First-principles data

* Mg$_{2}$BeZnSe$_{4}$ in I-42m: PBEsol elastic tensor component C$_{13}$ 47.65 GPa, elastic tensor component C$_{33}$ 85.68 GPa, elastic tensor component C$_{44}$ 28.04 GPa, isotropic Poisson ratio (VRH) 0.326, speed of sound (longitudinal, polycrystalline) 4.689 km s⁻¹, shear sound speed (polycrystalline) 2.384 km s⁻¹
* Na$_{2}$CdThTe$_{4}$ in P2/m: r2SCAN (remark: doubtful) reciprocal of the direction-averaged inverse hole effective mass 0.680 m0
* KAg$_{2}$Cu$_{3}$P$_{2}$ in R-3m: PBEsol density of states N(E) averaged over approximately E$_{F}$ ± 0.2 eV 0.122 states/eV per atom, modulus of rigidity (Hill average) 21.76 GPa, aggregate Young's modulus Y (VRH) 53.50 GPa, elastic tensor component C$_{11}$ 108.9 GPa, elastic tensor component C$_{12}$ 49.89 GPa, elastic tensor component C$_{13}$ 21.21 GPa
* zinc-blende CdSe in F-43m, +1.5% biaxial strain in the (111) plane: r2SCAN V/N 29.4 Å³ per atom [experimental value: unstrained CdSe (P63mc): volume = 28.05 Å³/atom (diffraction)]
* AlInSi$_{2}$O$_{7}$ in C2: PBEsol modulus of rigidity (Hill average) 69.01 GPa, aggregate Young's modulus Y (VRH) 182.9 GPa, frequency of the highest optical mode at Γ in the computed cell 1075 cm⁻¹, ΔE$_{mix}$ vs. C2/m In$_{2}$Si$_{2}$O$_{7}$ and C2/m Al$_{2}$Si$_{2}$O$_{7}$ -4.976 meV per atom, isotropic Poisson ratio (VRH) 0.325, speed of sound (longitudinal, polycrystalline) 7.808 km s⁻¹
* zinc tantalate (ZnTa$_{2}$O$_{6}$) in C2: MACE-MPA-0 (machine-learned potential) elastic Debye temperature θ$_{D}$ 366.6 K
* PbHgS2 in P3m1, on the lattice of CdHgS2: PBEsol (remark: without LO-TO splitting) maximum zone-center phonon frequency (no LO-TO splitting) 325 cm⁻¹
* Be$_{3}$ZnTe$_{4}$ in P-43m: r2SCAN+D3(BJ)-ATM ε$_{s}$ 8.8
* La$_{2}$GaAl$_{2}$Ge in P-6m2: r2SCAN lattice parameter a 4.319 Å, lattice constant c 8.960 Å, ρ$_{calc}$ 5.439 g/cm3, average nearest-neighbour interatomic distance 2.779 Å
* NaCl-type scandium monoselenide, biaxially strained by +2% in the (001) plane: HSE12s V/N 20.7 Å³ per atom [experimental value: unstrained ScSe (Fm-3m): volume = 20.09 Å³/atom (diffraction)]
* MoVSe4 in P-6m2: HSE06 (remark: doubtful: it includes the strain energy of another functional's geometry) formation energy -0.81 eV atom⁻¹
* Ti$_{5}$CrSe$_{6}$ in P-31m: LDA magnetization M 0.10 μB/atom
* AlIn$_{3}$O$_{4}$ in Amm2: HSE06 V/N 16.7 Å³ per atom
* Ta$_{4}$Pt in Fmmm: r2SCAN density of states N(E) averaged over approximately E$_{F}$ ± 0.2 eV 1.008 states/eV per atom
* CaRu2P2 in I4/mmm, on the lattice of CaCo2P2: r2SCAN lowest q = 0 optical phonon frequency ν$_{opt}$ (minus sign if imaginary) 163.2 cm⁻¹
* YIn4As5 in I-4m2: PBEsol (remark: doubtful: two programs disagree under PBEsol) formation energy -0.32 eV atom⁻¹
* Ge2ZrTiO8 in Imm2: MACE-MPA-0 (machine-learned potential) V/N 10.9 Å³ per atom
* LaNiBi in F-43m, shear strain of +2.4% between the [001] and [110] directions: HSE06 (remark: without LO-TO splitting) maximum zone-center phonon frequency (no LO-TO splitting) 141 cm⁻¹
* Zr$_{4}$AgCu in P4/mmm: HSE06 density of states N(E) averaged over approximately E$_{F}$ ± 0.2 eV 0.479 states/eV per atom
* AgScI$_{4}$ in I-4, pressure: 3 GPa: HSE06 calculated minimum direct band gap 3.699 eV
* CsAg$_{2}$Cl$_{3}$ in Immm: PBEsol (remark: without LO-TO splitting) maximum zone-center phonon frequency (no LO-TO splitting) 233 cm⁻¹
* BeZnS$_{2}$ in P-4m2: LDA (remark: doubtful: it includes the strain energy of another functional's geometry) formation energy -1.01 eV atom⁻¹
* Au2Cu2SnSb in I4mm, +2% biaxial strain in the (001) plane: PBEsol (remark: doubtful) strain energy per atom 3.410 meV per atom
* Ca2SnSe2S in Imm2, +2.25% biaxial strain in the (001) plane, other dimensions held: r2SCAN average nearest-neighbour interatomic distance 2.951 Å, min. Sn–1NN distance 2.990 Å, distance from tin to the furthest atom in its first coordination sphere 3.061 Å